First-principles data

Cd₃B₂Sn₃C₂ (space group P-6m2) (+0.8% biaxial strain in the (0001) plane) was studied in r2SCAN meta-GGA (remark: doubtful), where its density of states within about 0.2 eV of the Fermi level equals 0.207 states/eV per atom.
Within SevenNet-0 (machine-learned potential), L11 CuNi is found to have a formation energy of 0.02 eV/atom.
Within DFT (PBEsol), RuCoSi2 (space group P4/mmm) is found to have a lowest optical phonon at the zone centre (negative if imaginary) of 133.6 cm⁻¹.
Within r2SCAN+rVV10, WCrN₂ (space group P-6m2) (-0.5% biaxial strain in the (0001) plane) is found to have a density of states within about 0.2 eV of the Fermi level of 0.641 states/eV per atom, a mean Fermi velocity of 2.289 10⁵ m/s, a spin polarisation near the Fermi level of 82.89 % and a largest spin moment on one atom of 1.662 μB.
Nb₂Ta₈B₅ (space group C2/m) (on the lattice of Ta8Nb2C5) was studied in DFT (PBEsol), where its density of states within about 0.4 eV of the Fermi level equals 0.573 states/eV per atom.
Within RPBE, AlYO₃ (space group R-3) is found to have a hole mass (harmonic mean over directions) of 1.832 m_e.
Within PET-OMat-S (machine-learned potential), O3-ScNaO₂ (+3% biaxial strain in the (0001) plane) is found to have a volume of 12.6 Å³/atom. Experiment gives unstrained ScNaO2 (R-3m) a volume of 11.77 Å³/atom (diffraction).
wurtzite-derived ZnSiN₂ (+0.8% biaxial strain in the (010) plane) was studied in DFT (PBEsol), where its energy relative to the unstrained cell equals 1.620 meV/atom and its mean in-plane stress, positive in tension equals 3.271 GPa.
PbVAs₂Cl₂ (space group P2/m) (at 0.5 GPa) was studied in rVV10, where its density of states within about 0.2 eV of the Fermi level equals 0.580 states/eV per atom, its spin polarisation near the Fermi level equals 42.65 % and its largest spin moment on one atom equals 0.887 μB.
wurtzite CdTe was studied in HSE06@PBE, where its calculated band gap equals 1.45 eV. In the lab, CdTe (P63mc) shows a band gap of 1.47 eV (film, UV-Vis absorption).
Ti₂SrBaO₆ (space group I4mm) (+2% uniaxial strain along [100], other dimensions held) was studied in DFT (PBEsol), where its mean electron effective mass equals 0.58 m_e.
AlGa₂YAs₄ (space group Pm) was studied in MACE-MPA-0 (machine-learned potential), where its volume equals 26.1 Å³/atom.
PtCo₅Ti₄ (space group P4/mmm) (+3% biaxial strain in the (001) plane, other dimensions held) was studied in DFT (PBE), where its density of states within about 0.2 eV of the Fermi level equals 1.010 states/eV per atom and its mean in-plane stress, positive in tension equals 10.85 GPa.
GaAl3O6 (space group R3) was studied in DFT (PBEsol), where its volume equals 8.9 Å³/atom.
Within DFT (PBEsol), AlYLa₂O₆ (space group C2/m) is found to have a mean electron effective mass of 1.17 m_e.
BiNbC2 (space group P63mc) (at 1 GPa) was studied in DFT-LDA (remark: doubtful: the gap is so narrow that the bands may be inverted), where its mean electron effective mass equals 0.46 m_e.
A sheet of Bi2S3 was studied in DFT-LDA, where its hole mass (harmonic mean over directions) equals 0.549 m_e.
Ga₂PAs (space group Cm) (-2% biaxial strain in the (100) plane) was studied in r2SCAN meta-GGA, where its longest distance from P to its first shell of neighbours equals 2.361 Å and its strain normal to the (100) plane equals 1.137 %.
In6GaSb7 (space group R3m) was studied in SevenNet-0 (machine-learned potential), where its bulk modulus equals 37 GPa.
ZnNaP (space group P4/nmm) (-1.5% uniaxial strain along [001]) was studied in DFT (PBEsol), where its volume equals 18.2 Å³/atom.
B₂Te₅ (space group I4/m) was studied in DFT (PBE), where its elastic constant C13 equals 6.82 GPa, its elastic constant C33 equals 100.2 GPa, its elastic constant C44 equals 14.58 GPa, its Poisson's ratio (Hill average) equals 0.117, its longitudinal speed of sound in a polycrystal equals 2.759 km/s and its transverse speed of sound in a polycrystal equals 1.817 km/s.
Within DFT-LDA, a 2D form of ZrHfS₄ (+0.8% uniaxial strain along a shortest lattice vector) is found to have a calculated smallest direct gap of 1.033 eV.
Within non-SCC DFTB (tight binding), 3C-SiC (space group F-43m) (-3% biaxial strain in the (001) plane, other dimensions held) is found to have an energy relative to the unstrained cell of 34.18 meV/atom and a mean in-plane stress, positive in tension of -19.18 GPa.
Within DFT-LDA, CaIr2As2 (space group I4/mmm) (remark: doubtful: it includes the strain energy of another functional's geometry) is found to have a formation energy of -0.53 eV/atom.